Computed values

With rev-vdW-DF2, we obtain for CdPb₃Se₂Te₂ (R3̄m, #166) a volume per atom of 31.2 A^3/atom.
Calculations on GaInW₂O₈ (Imm2, #44) with r2SCAN meta-GGA yield a volume per atom of 11.3 A^3/atom.
With BEEF-vdW, we obtain for MnScAlS2Se2 (P1) a volume per atom of 26.4 A^3/atom.
Calculations on Hf₂ZrCN₂ (Imm2, #44) with PET-OMat-S (machine-learned potential) yield a volume per atom of 12.1 A^3/atom.
With HSE06 hybrid DFT, we obtain for ZnNa₄As₂ (R3̄m, #166) ((0001) biaxial strain, ε = -2.4%) a volume per atom of 26.1 A^3/atom.
Calculations on LaTiPt2Ga (I-4m2) with HSE06 hybrid DFT yield a volume per atom of 19.9 A^3/atom.
With HSE06 hybrid DFT, we obtain for AgNa₄F₄Br (Cm, #8) a volume per atom of 16.6 A^3/atom.
Calculations on K₂RbCsI₄ (P2/m, #10) (4 GPa) with DFT (PBEsol) yield a volume per atom of 38.4 A^3/atom.
With HSE12, we obtain for IrCu7 (P4/mmm) a volume per atom of 12.2 A^3/atom.
Calculations on InCu₂N (R3̄m, #166) with DFT (PBEsol) yield a volume per atom of 13.2 A^3/atom.
With DFT (PBEsol), we obtain for lead titanium oxide (P2₁/m, #11) ((100) biaxial strain, ε = +1.5%) a volume per atom of 15.4 A^3/atom. As measured, unstrained PbTiO3 (P4mm) has a volume of 12.68 Å³/atom (298 K, diffraction).
Calculations on In₃AlHg₂Y₆ (I4mm, #107) with PET-MAD-S 1.6 (machine-learned potential) yield a volume per atom of 25.7 A^3/atom.
With DFT-LDA, we obtain for AlGaPSb (P222₁, #17) a volume per atom of 23.7 A^3/atom.
Calculations on Zr₅Te (C2/m, #12) with DFT (PBEsol) yield a volume per atom of 21.9 A^3/atom.
Calculations on ordered Zn₀.₅Cd₀.₅Se (P3m1, #156) (SL with (m, n) = (3, 3)) with DFT (PBEsol) yield a volume per atom of 25.2 A^3/atom.
With PET-OMAD-S (machine-learned potential), we obtain for HfInS (P4/nmm) a volume per atom of 19.3 A^3/atom.
With r²SCAN+D3(BJ), we obtain for InKSe₂ (P3̄m1, #164) a volume per atom of 26.8 A^3/atom. Experimentally, InKSe2 (C2/c) has a volume of 31.17 Å³/atom (diffraction).
Calculations on Al₃GaP₃As (Pm, #6) with HSE06 hybrid DFT yield a volume per atom of 21.1 A^3/atom.
Calculations on SnSi₂Ge₃ (P3m1, #156) ((0001) biaxial strain, ε = -0.5%) with MS0 yield a volume per atom of 23.4 A^3/atom.
With r2SCAN meta-GGA, we obtain for Sn₂CdBeSbAs₃ (Cm, #8) ((001) biaxial strain, ε = -2.4%) a volume per atom of 25.9 A^3/atom.
With MS1, we obtain for SnCdSeTe (P4mm) a volume per atom of 27.9 A^3/atom.
With WC, we obtain for BaZrN2 (P4/nmm) a volume per atom of 17.8 A^3/atom.
Calculations on PtNiW₂ (Pmmm, #47) with r2SCAN meta-GGA yield a volume per atom of 14.3 A^3/atom.
Calculations on Sr5CaO6 (C2/m) with MACE-MPA-0 (machine-learned potential) yield a volume per atom of 17.0 A^3/atom.
With SevenNet-l3i5 (machine-learned potential), we obtain for K2SrSiO4 (I-42m) a volume per atom of 17.4 A^3/atom.
Calculations on GaIn₂Na₃O₆ (P3̄1m, #162) (uniaxial strain ∥ [0001]: -1%) with r2SCAN meta-GGA yield a volume per atom of 11.8 A^3/atom.
Calculations on Pt₂CoHf (P4/mmm, #123) with HSE06 hybrid DFT (remark: doubtful) yield a volume per atom of 15.3 A^3/atom.
Calculations on InZnPdTi (F4̄3m, #216) with r²SCAN+D3(BJ)-ATM+SOC yield a volume per atom of 16.2 A^3/atom.
With HSE06 hybrid DFT, we obtain for KSmSe2 (R-3m) (at 1.5 GPa) a volume per atom of 29.9 A^3/atom.
Calculations on OsSrNa₂O₆ (Fm3̄m, #225) with r2SCAN meta-GGA yield a volume per atom of 15.3 A^3/atom.
With DFT-LDA, we obtain for ZrO2 (P42/nmc) (at 15 GPa) a volume per atom of 10.0 A^3/atom. In the lab, ZrO2 (P42/nmc) at ambient pressure shows a volume of 11.13 Å³/atom (diffraction).
Calculations on AlB2-type tungsten diboride with WC yield a volume per atom of 8.7 A^3/atom. When WB2 (P6/mmm) is measured, the volume is 8.03 Å³/atom (diffraction).